DFT results

LaScAl2 (Fm-3m), neutral Sc antisite on the Al site, 32-atom supercell by r²SCAN+SOC => DOS near EF (about ±0.4 eV) 0.558 states/eV per atom
ordered Sn2.5Si0.5N4 (R-3m) by HSE06 hybrid DFT (remark: doubtful) => formation energy 0.11 eV per atom
Ag4Cu3 (C2/m), (001) surface, 7.5 Å film by r²SCAN+D4 => γ_surf 1.31 J m-2
Ga8PAs7 (R3), Ge substituting for Ga (site 2 of 4), 1 in 16 by r2SCAN meta-GGA => ΔE_sub 1.12 eV
ZrTi6Ge4 (R-3m), (0001) surface, 14.0 Å film by DFT (PBEsol) => γ_surf 1.89 J m-2
(100)-oriented Sr2CuGaO3S surface (P4/nmm), 5.8 Å thick film by MACE-MPA-0+D3(BJ) (machine-learned potential) => γ_surf 1.12 J m-2
Ru4Rh3 (P6_3/m), neutral vacant Ru site (next to 5 Rh and 7 Ru), 28-atom supercell by r2SCAN meta-GGA => DOS near EF (about ±0.4 eV) 1.021 states/eV per atom
MgV2O4 (Imma) by r²SCAN+D3(BJ) => DOS near EF (about ±0.4 eV) 0.340 states/eV per atom, degree of spin polarisation around EF 99.99 %, highest spin magnetic moment among all atomic sites 1.817 Bohr magnetons; vs measured: MgV2O4 (tetragonally distorted spinel, I-4m2): ordered moment = 0.47 μB (for V, neutron diffraction)
Ta3W2Mo (Cmmm) by DFT (PBEsol) => theoretical VBM–CBM gap 0.00 eV
LaScRhSi2 (I-4m2), neutral Rh antisite on the Sc site, 25-site supercell, all Δμ = 0 relative to the elemental phases by r²SCAN+rVV10 => formation energy E_f -0.39 eV
Hf2SnS5Se (P3m1), Br substituting for Se, on 1 of 4 sublattice sites by mBEEF (remark: doubtful) => total magnetic moment per cell 0.232 Bohr magnetons, highest spin magnetic moment among all atomic sites 0.043 Bohr magnetons
ZnSb2 (P4_32_12), Cd substituting for Zn, on 1 of 8 sublattice sites by HSE12 => theoretical max. energy gap near EF 1.386 eV, theoretical ε(lowest unoccupied) − ε(highest occupied) 1.386 eV